Simulation summary

When orthorhombic Ir2Pd2CoNi3Si4 (Fmm2) (applied [010]–[100] shear of +0.75%) is calculated with DFT-HSE06, the calculated band gap is 0.00 eV.
We ran DFT-HSE06 on rhombohedral BaLaNO (R3m) (-0.8% biaxial strain parallel to (0001)) and found that its calculated band gap is 1.88 eV.
When HfZrV6Ge4 (Amm2) (+2.4% biaxial strain in the (001) plane) is calculated with HISS, the calculated band gap is 0.00 eV.
We ran DD-RSH-CAM on monoclinic BaSiS3 (C2/m) and found that its calculated band gap is 4.63 eV.
When orthorhombic Pd6AuCu2Sn3 (Pmmm) ((010) plane strained biaxially by -2.25%, remaining dimensions unchanged) is calculated with DFT (LDA), the calculated band gap is 0.00 eV.
We ran DFT-HSE06 on triclinic NaSeO4 (P-1) (keeping the NaSO4 lattice) and found that its calculated band gap is 5.68 eV.
We ran MGGAC on tetragonal NpSn3 (P4/mmm) (+1% biaxial strain parallel to (100)) and found that its calculated band gap is 0.00 eV. Experiment gives unstrained NpSn3 (Pm-3m) a band gap of 0 eV (a metal, no gap).
When cubic K2TeBr6 is calculated with GW (G0W0@r2SCAN), the calculated band gap is 3.48 eV. As measured, K2TeBr6 (P21/c) has an optical gap of 2.17 eV (optical).